HSE06 predicts that Zn4SiAs4 (P-43m) has a net magnetization of 0.00 μB/atom.
Boltzmann equation in r2SCAN+U, with Cd's mass set to 200.6 gives CdNiPtO4 (P4122) (temperature: 300, grain: 50, mass of: Cd, mass: 200.6) (remark: without scattering by spins) a Tr(κ_ph)/3 at T = 300 K from the phonon Boltzmann equation at the r2SCAN+U level, with one atomic species assigned a different mass of 10.79 W/(m·K), a phonon thermal conductivity κ_ph in the best heat-conducting direction at 300 K with the mass of one atomic species altered (Boltzmann transport, r2SCAN with a Hubbard U correction) of 12.14 W/(m·K), a smallest principal value of the lattice thermal conductivity tensor at 300 K from the Boltzmann transport equation with r²SCAN+U and a modified mass for one element of 10.11 W/(m·K), a ratio of highest to lowest directional lattice thermal conductivity at 300 K from the Boltzmann transport equation with r2SCAN+U and a modified atomic mass for one element of 1.20, an average isotopically pure lattice thermal conductivity at 300 K (BTE, r2SCAN+U, atomic mass of one element modified) of 11.02 W/(m·K) and a r²SCAN+U phonon BTE thermal conductivity in the a direction at 300 K with a modified mass for one atomic species of 10.11 W/(m·K).
r2SCAN gives Al3ZnGeN5 (P21, no. 4) a static k value of 8.8.
r2SCAN+rVV10 predicts that Cd4Ba9Sb8Te (Pbam, no. 55) has a calculated density of 5.64 g cm⁻³, a formation energy ΔE_cp relative to the most competing phases of 29 meV atom⁻¹ and a cohesive energy of 3.42 eV/atom.
r2SCAN+rVV10 predicts that the (0001) face of AlFeNaH6 (P312, no. 149) (spin polarization neglected) has a surface energy of 0.56 J/m².
r2SCAN+rVV10 predicts that CdZnInSbTe2 (Cc) has a net magnetization of 0.00 μB/atom.
r2SCAN predicts that BiLuTeO6 (P212121, no. 19) has a net magnetization of 0.00 μB/atom.
HSE06 gives TaLaO4 (P21/c, no. 14) a calculated min. direct gap of 5.55 eV.
r2SCAN+U gives Ti2Sb2O7 (P21, no. 4) an enthalpy of formation of -2.40 eV/atom.
anisotropic Eliashberg theory in r2SCAN gives ZrHfN2 (P63/mmc, no. 194) an anisotropic Migdal–Eliashberg critical temperature T_c calculated with r²SCAN of 0.0 K.
r2SCAN gives RhScO3 (R-3, no. 148) a volume of 11.1 Å³ per atom.
the Boltzmann equation for a metal (r2SCAN, scaled by Ziman's formula, with PBEsol's spin-orbit correction) gives BiZnPd6 (P4/mmm, no. 123) a r2SCAN Ziman electron-phonon resistivity at 77 K, SOC-corrected where applicable of 7.33 μΩ cm.
r2SCAN+rVV10 gives the (0001) face of Mo3Al2N6 (P63/mcm, no. 193) a surface energy of 2.81 J/m².
r2SCAN+rVV10 predicts that Bi2Ba (Cmcm, no. 63) has an enthalpy of formation of -0.79 eV/atom.
r2SCAN predicts that PdSe (P42/m, no. 84) (temperature: 300, grain: 50) (remark: without scattering by electrons) has a phonon thermal conductivity κ_ph in the direction where it is highest, from the Boltzmann equation with r2SCAN at 300 K of 10.00 W/(m·K), a κ_L (avg., isotopically pure, 300 K, r2SCAN-BTE) of 9.31 W/(m·K), a lattice contribution to the thermal conductivity along a at 300 K (Boltzmann transport, r2SCAN functional) of 10.00 W/(m·K), a phonon thermal conductivity along b at 300 K from r²SCAN Boltzmann transport calculations of 10.00 W/(m·K) and a lattice thermal conductivity κ_L in the c direction at 300 K from the phonon BTE with the r2SCAN functional of 7.24 W/(m·K).
HSE06 gives Ge3As4 (Pnma) a calculated bandgap energy of 1.28 eV.
GW (G₀W₀@r2SCAN) predicts that BeZnTe2 (I-42d, no. 122) (start: r²SCAN) has a calculated bandgap energy of 3.17 eV.
strained cells' stresses (r2SCAN) predicts that In2PdNiTi2Li2 (P-4m2, no. 115) (temperature: 600, bands: hse06, carriers: holes, doping: 19) has a longitudinal modulus used as AMSET input of 198 GPa.
r2SCAN predicts that Sn2ZnCdGeTe5 (R3m, no. 160) has a volume of 31.6 Å³ per atom.
Boltzmann equation in PET-MAD, on a structure that the potential relaxed and DFT didn't predicts that ZnBe4Se5 (I-4m2) (temperature: 300, grain: 20) has an average lattice thermal conductivity at 300 K for a grain size of 20 nm (BTE, machine-learning potential) of 6.09 W/(m·K).
the bands' velocities (r2SCAN, with PBEsol's spin-orbit correction) gives epsilon-SnCu3 (Pmmn, no. 59) an ω_p (r2SCAN + SOC correction, if any) of 7.42 eV.
r2SCAN predicts that Zr2N (I41/amd, no. 141) (spin-orbit: if heavy) has a minimum over directions of the phonon-limited resistivity ρ at 300 K (r2SCAN, with SOC correction if any) of 44.34 μΩ cm, a resistivity along the most resistive direction divided by that along the least resistive (r²SCAN, any spin-orbit correction included) of 1.06, a ρ_ph(77 K) from Ziman's resistivity formula of 5.90 μΩ cm, a r2SCAN phonon-limited temperature coefficient of resistivity α at 300 K with any correction for spin-orbit coupling of 0.402 % per K, a Drude relaxation time at 300 K (r2SCAN, with any spin-orbit correction) of 10.0 fs and an ω_p (r2SCAN + SOC correction, if any) of 3.26 eV.
r2SCAN gives ε-Lu2S3 a high-frequency dielectric constant ε_∞ (r2SCAN) of 5.76.
r2SCAN gives PbMnRh2 (Fm-3m, no. 225) a volume of 16.1 Å³ per atom. Measurements on PbMnRh2 (Fm-3m) find a volume of 15.87 Å³/atom (diffraction).